PbGeO₂ (space group #8) by rev-vdW-DF2 => cell volume per atom 17.6 Å^3/atom
Ca₃NP (space group #221) by MACE-MPA-0 (machine-learned potential) (remark: without LO-TO splitting) => maximum zone-center phonon frequency (no LO-TO splitting) 363 cm-1
ZrS₂ (space group #14) by GFN1-xTB (tight binding) (remark: doubtful) => electron effective mass m* 3.21 m0
BAl₃N₄ (space group #156) by DFT-PBE => electron effective mass m* 0.36 m0
monoclinic HfO2 (space group P21/c), -0.5% biaxial strain in the (010) plane by PET-OMAD-S (machine-learned potential) => cell volume per atom 11.3 Å^3/atom; vs lab value: unstrained HfO2 (P21/c): volume = 11.53 Å³/atom (diffraction)
Ge5Si3 (space group R3m), +2.25% uniaxial strain along [0001] by DFT-PBEsol => electron effective mass m* 0.17 m0
wüstite (FeO) by RPBE => density of states N(E) averaged over approximately E_F ± 0.2 eV 0.698 states/eV per atom, mean Fermi speed 2.896 10⁵ m/s, spin polarisation near the Fermi level -99.06 %, highest spin magnetic moment among all atomic sites 3.560 Bohr magnetons; vs lab value: ordered moment = 4.03 μB (for Fe, for the composition Fe₀.₉₉O, at 8 K, by neutron diffraction, on a powder)
MoSeTe (space group #156) by PBE+D3(BJ) => a 3.386 Å, c-axis length 26.44 Å, ρ_calc 7.656 g/cm^3, mean nearest-neighbour (NN) spacing 2.611 Å
La2MnVO6 (space group P4/mmm) by DFT-PBE => net spin moment 0.51 μB/atom
FeNiCdZn (space group Pmm2), -2.4% biaxial strain in the (001) plane by DFT-PBE => density of states N(E) averaged over approximately E_F ± 0.2 eV 0.621 states/eV per atom, mean Fermi speed 3.495 10⁵ m/s, spin polarisation near the Fermi level -45.39 %, highest spin magnetic moment among all atomic sites 2.615 Bohr magnetons, E_strained − E_unstrained 9.283 meV per atom, mean biaxial stress (tension positive) -4.148 GPa
SnCSiO₆ (space group #3) by DFT (LDA) => formation energy -1.88 eV per atom
diamond cubic Si by MACE-MPA-0 (machine-learned potential) => cell volume per atom 20.4 Å^3/atom; vs lab value: volume = 20.02 Å³/atom (diffraction)